DFT results

Formula & Symmetry & Functional & Result & observed \\
\hline
Zn$_5$Ga$_3$ & Cmmm & r2SCAN & mean Zn Bader volume 14.7 Å³; mean Ga Bader volume 16.7 Å³ & - \\
WFeIr2 & I4/mmm & r2SCAN & E$_{form}$ -0.3 eV/atom & - \\
Rb$_2$Pu$_2$ZrTe$_6$ & C2/m & r²SCAN+rVV10 & number of 4p electrons per rubidium atom in filled states 6.0; occupied Rb 4p band centre relative to the VBM -11.63 eV; number of 6d electrons per plutonium atom in filled states 2.1; number of 5f electrons per plutonium atom in filled states 5.3; occupied Pu 5f band centre relative to the VBM -0.83 eV; number of 4d electrons per zirconium atom in filled states 2.7 & - \\
Cs$_3$B$_6$H$_{12}$Se$_4$Br & P6$_3$mc & r2SCAN & average Bader charge of Cs 0.86 e; average Bader charge of B 1.60 e; average Bader charge of H -0.65 e; average Bader charge of Se -0.89 e; average Bader charge of Br -0.83 e & - \\
Mg4GaSn4 & I4/mmm & r2SCAN & absolute value of the nuclear quadrupole coupling constant of gallium 5.78 MHz; highest nuclear quadrupole resonance frequency of gallium 2.89 MHz; principal component of the electric field gradient at the tin site 7.02 ×10²¹ V/m²; η of the EFG at Sn 0.59 & - \\
Pm$_2$GaSbO$_7$ & Imma & r2SCAN & electron effective mass along [100] 0.35 m₀; effective mass of electrons along the crystallographic c axis 0.38 m₀; effective mass of electrons along the crystallographic b axis 0.39 m₀ & - \\
La$_2$CoGa$_2$ & C2/m & r2SCAN & shortest Co–Ga bond length 2.48 Å; shortest La–Co bond length 2.98 Å; shortest La–Ga bond length 3.13 Å & - \\
epsilon-Ag2V4O11 & C2/m & r2SCAN & volume 12 A^3/atom & volume = 12.13 Å³/atom (diffraction) \\